SbO2 (Pna21); r2SCAN0; theoretical minimum direct band gap 4.58 eV; vs experiment: band gap 3.26 eV (powder, UV-vis absorption at room temperature)
wurtzite InN (P63mc); B3LYP; compression modulus 130 GPa; vs experiment: bulk modulus 139 GPa (wurtzite, from measured elastic constants)
1T-PtS2; vdW-DF3-opt2; ΔH_f -0.4 eV per atom; vs experiment: formation enthalpy -108.8 kJ/mol
perovskite LaRhO3, r²SCAN-relaxed geometry; HSE06 with spin-orbit coupling; theoretical minimum direct band gap 2.12 eV; vs experiment: band gap 1.6 eV (perovskite, approximate value)
bertrandite (Be4Si2O7(OH)2); rVV10; elastic modulus C33 228 GPa; elastic modulus C44 90.0 GPa; elastic modulus C66 59.9 GPa
cubic Y2O3; LAK; cell volume per atom 15 Å^3/atom; vs experiment: volume 14.90 Å³/atom (295 K, diffraction)
Th3N4 (R-3m); HSE06+D3; lattice parameter a 3.834 Å; c 26.846 Å; vs experiment: a = 3.871, c = 27.385 Å (Al4C3 type, 298 K, X-ray powder diffraction)
In4(P2S6)3 (P21/c), at the r2SCAN+rVV10 geometry; HSE06 with spin-orbit coupling; theoretical minimum direct band gap 2.62 eV
A15 Nb3Au; r2SCANh; magnetization M 0.4 μ_B/atom
Sr2CuO2Br2 (I4/mmm); BLYP (remark: it relaxed far from the starting structure); cell volume per atom 33 Å^3/atom; vs experiment: volume 19.50 Å³/atom (diffraction)
CuSO4 (Pnma); HSEsol; theoretical minimum direct band gap 3.86 eV
Ti5Si3 (P63/mcm); revPBE; spin magnetic moment μ_S on the titanium atom 0.00 μB